{"formula": "Al₂Cu₂S₃Te", "sg": "C2", "xc": "MVS", "computed smallest valence-to-conduction band gap at the same k-point [eV]": 1.874}
{"formula": "Mg₃ZnS₃Se", "sg": "R3m", "case": "+1.5% biaxial strain in the (11-20) plane, other dimensions held", "xc": "r²SCAN", "lowest zone-center optical phonon frequency (negative if imaginary) [cm-1]": 46.14, "⟨ε∞⟩": 4.283, "long-wavelength index of refraction (isotropic average)": 2.070}
{"formula": "LaTeF", "sg": "P63/mmc", "xc": "PET-MAD-S 1.6 (machine-learned potential)", "remark": "without LO-TO splitting", "highest Γ-point phonon frequency [cm-1]": 248}
{"formula": "Mg3AgZn2", "sg": "P4/mmm", "xc": "PBEsol", "density of states within about 0.2 eV of the Fermi energy [states/eV per atom]": 0.288, "Drude ħω_p (rms average over x, y and z) [eV]": 7.665, "basal-plane Drude plasma energy ħω_p [eV]": 7.858, "c-axis unscreened plasma energy [eV]": 7.262, "mean ρ0 × λ over crystal directions [10⁻¹⁶ Ω m²]": 10.29, "resistivity–mean free path product in the basal plane [10⁻¹⁶ Ω m²]": 9.914}
{"formula": "beta-MnNi", "case": "+1.5% uniaxial strain along [001]", "xc": "PBEsol", "remark": "without LO-TO splitting", "highest Γ-point phonon frequency [cm-1]": 261}
{"formula": "BiCdSrK₂Sb", "sg": "I2₁2₁2₁", "case": "on the lattice of K2CaCdBiSb", "xc": "SevenNet-l3i5 (machine-learned potential)", "lowest zone-center optical phonon frequency (negative if imaginary) [cm-1]": 31.81}
{"formula": "antiperovskite Sr3SnO", "sg": "Pm-3m", "xc": "r²SCAN", "ω_max(Γ) of the simulation cell [cm-1]": 328.6}
{"formula": "Ge₃Sn₂S₅Se₅", "sg": "P3m1", "xc": "r2SCAN+D3(BJ)", "formation energy [eV atom⁻¹]": -0.33}
{"formula": "BeCdSeTe", "sg": "Pmm2", "case": "+0.5% uniaxial strain along [001]", "xc": "r²SCAN", "lattice parameter a [Å]": 4.047, "lattice parameter b [Å]": 4.133, "c-axis lattice parameter [Å]": 6.096, "density ρ [g cm⁻³]": 5.341, "mean nearest-neighbour distance [Å]": 2.448, "distance from tellurium to the closest atom in its first coordination shell [Å]": 2.468}
{"formula": "Pd₃Ba₂", "sg": "Immm", "xc": "rev-vdW-DF2+U", "density of states within about 0.2 eV of the Fermi energy [states/eV per atom]": 0.336}
{"formula": "Mg₅Ba₃Ge₄", "sg": "P4̄3m", "xc": "r²SCAN", "formation energy [eV atom⁻¹]": -0.31}
{"formula": "Be₃MgSe₄", "sg": "P6₃mc", "xc": "PET-OMat-S+D3(BJ) (machine-learned potential)", "average lattice thermal conductivity at 300 K [W m-1 K-1]": 20.02, "in-plane (⊥ c) lattice thermal conductivity at 300 K [W m-1 K-1]": 18.12, "lattice thermal conductivity κL along c at 300 K [W m-1 K-1]": 23.81, "average lattice thermal conductivity of the isotopically pure crystal at 300 K [W m-1 K-1]": 22.34}
{"formula": "TiSb₂Rh₉", "sg": "P3̄m1", "xc": "PET-OMAD-S (machine-learned potential)", "C44 [GPa]": 92.40, "isotropic Poisson ratio (VRH)": 0.280, "longitudinal sound speed in the polycrystalline material [km/s]": 5.507, "polycrystalline transverse sound velocity [km/s]": 3.042, "Debye temperature from elastic constants [K]": 413.7}
{"formula": "Bi₂Ni", "sg": "C2/m", "case": "at 1.5 GPa", "xc": "LDA (VWN)", "density of states within about 0.2 eV of the Fermi energy [states/eV per atom]": 0.460}
{"formula": "AgYSSe", "sg": "P2₁", "xc": "r2SCAN+D3(BJ)-ATM", "remark": "without LO-TO splitting", "highest Γ-point phonon frequency [cm-1]": 291}
{"formula": "CrCu₂S₄", "sg": "P4̄2m", "case": "+2% biaxial strain in the (001) plane, other dimensions held", "xc": "SCAN0", "computed smallest valence-to-conduction band gap at the same k-point [eV]": 2.244}
{"formula": "BiLi₂RbBr₃Cl₃", "sg": "P1", "case": "-0.5% biaxial strain in the (100) plane", "xc": "HISS", "computed bandgap energy [eV]": 4.81}
{"formula": "hcp hafnium", "sg": "P6₃/mmc", "experimental value": "volume 22.38 Å³/atom (diffraction)", "xc": "HSE06", "cell volume per atom [Å3/atom]": 22.8}
{"formula": "Nb2Mn3Ge", "sg": "R-3m", "xc": "BLYP", "density of states within about 0.2 eV of the Fermi energy [states/eV per atom]": 1.025, "spin polarization near the Fermi level [%]": 54.01, "highest spin magnetic moment among all atomic sites [μB]": 1.288}
{"formula": "Ca₂O₂Cl₃", "sg": "C2/m", "case": "-3% uniaxial strain along [100], other dimensions held", "xc": "MN15-L", "computed bandgap energy [eV]": 0.00}
{"formula": "NiScF₆", "sg": "R3̄", "xc": "PBEsol", "remark": "doubtful", "formation energy [eV atom⁻¹]": -2.71}
{"formula": "SnCu₂Mg", "sg": "Fm3̄m", "xc": "mBEEF", "formation energy [eV atom⁻¹]": -0.11}
{"formula": "AlGa₂Sb₂As", "sg": "Imm2", "xc": "r²SCAN", "formation energy [eV atom⁻¹]": -0.32}
{"formula": "CuSrLiCl₅F", "sg": "P1", "xc": "SevenNet-0 (machine-learned potential)", "formation energy [eV atom⁻¹]": -1.60}